{"formula": "AlSb", "sg": "F-43m", "case": "at 3 GPa", "xc": "HSE06", "cell volume per atom [Å³/atom]": 28.0, "measured": "AlSb (F-43m) at ambient pressure: volume = 28.86 Å³/atom (diffraction)"}
{"formula": "Cu2ThBr6", "sg": "P-31m", "xc": "DD-RSH-CAM", "computed minimum vertical band gap [eV]": 5.065}
{"formula": "Ag2CdGeS2Te2", "sg": "C2", "xc": "r²SCAN", "cell volume per atom [Å³/atom]": 27.1}
{"formula": "Ca3VO4", "sg": "P2/c", "xc": "SevenNet-l3i5 (machine-learned potential)", "remark": "without LO-TO splitting", "highest optical phonon frequency at Γ [cm-1]": 507}
{"formula": "Cs2NiF5", "sg": "P4/mmm", "case": "under uniaxial strain of -3.6% in the [001] direction", "xc": "PBEsol", "cell volume per atom [Å³/atom]": 20.2}
{"formula": "Cs3F2Cl", "sg": "P-3m1", "xc": "WC", "single-crystal elastic constant C33 [GPa]": 33.10, "single-crystal elastic constant C44 [GPa]": 14.37, "ν_VRH": 0.305, "polycrystalline P-wave velocity [km s⁻¹]": 2.877, "shear sound speed (polycrystalline) [km s⁻¹]": 1.523, "elastic-constant Debye temperature T_D [K]": 162.9}
{"formula": "Ca4GaSn", "sg": "P4/mmm", "xc": "v2-sregTM", "electronic DOS in a window of about ±0.2 eV centered on the Fermi energy [states/eV per atom]": 1.024}
{"formula": "Cu2ScInS3Te", "sg": "P1", "xc": "HSE06", "computed bandgap [eV]": 1.96}
{"formula": "NbNiAs", "sg": "P-62m", "xc": "MACE-MPA-0 (machine-learned potential)", "lowest zone-centre optic mode frequency (negative when imaginary) [cm-1]": 84.42}
{"formula": "Nb2VIr", "sg": "Ama2", "xc": "HSE06", "bulk elastic modulus [GPa]": 249}
{"formula": "Cd2Zr3O8", "sg": "C2/m", "xc": "r²SCAN+rVV10", "computed minimum vertical band gap [eV]": 3.864}
{"formula": "4H hexagonal Ag", "case": "under uniaxial strain of -1.2% in the [11-20] direction", "xc": "LDA", "remark": "without LO-TO splitting", "highest optical phonon frequency at Γ [cm-1]": 211}
{"formula": "Ca2AuP", "sg": "R3m", "xc": "LDA", "remark": "doubtful: it includes the strain energy of another functional's geometry", "heat of formation [eV/atom]": -0.84}
{"formula": "Zn3IrAu2", "sg": "P4/mmm", "xc": "PBEsol", "bulk elastic modulus [GPa]": 164}
{"formula": "Cs2Ga2BiAsO", "sg": "Cm", "xc": "PBEsol", "remark": "doubtful", "harmonic average of the effective mass of holes over crystal directions [mₑ]": 0.419}
{"formula": "Sn2Hg2ZnS5", "sg": "I-4m2", "xc": "SCAN+rVV10", "remark": "doubtful: it includes the strain energy of another functional's geometry", "heat of formation [eV/atom]": -0.30}
{"formula": "Cd2YBiO6", "sg": "R3", "xc": "HISS", "cell volume per atom [Å³/atom]": 13.6}
{"formula": "K2HfTeO6", "sg": "Fm-3m", "xc": "r²SCAN-L", "computed minimum vertical band gap [eV]": 2.708}
{"formula": "SbRhF6", "sg": "R-3", "xc": "LDA", "cell volume per atom [Å³/atom]": 13.3}
{"formula": "AuInS2", "sg": "R-3m", "case": "under uniaxial strain of +2% in the [0001] direction", "xc": "HSE06", "computed bandgap [eV]": 1.68}
{"formula": "TiFeCuIn", "sg": "F-43m", "xc": "PET-OMat-S (machine-learned potential)", "remark": "not the ground state", "lowest zone-centre optic mode frequency (negative when imaginary) [cm-1]": 151.1}
{"formula": "Ga2SnGeSe2", "sg": "Cm", "xc": "rVV10", "E_mix (ref. GaGeSe and GaSnSe, both R-3m) [meV per atom]": 0.403}
{"formula": "CuAsS", "sg": "P-3m1", "xc": "LDA", "remark": "without LO-TO splitting", "highest optical phonon frequency at Γ [cm-1]": 360}
{"formula": "SrTiSb", "sg": "I4/mmm", "xc": "HSE06", "remark": "doubtful: a missing or small moment may come from starting with too little spin, or none", "heat of formation [eV/atom]": -0.64}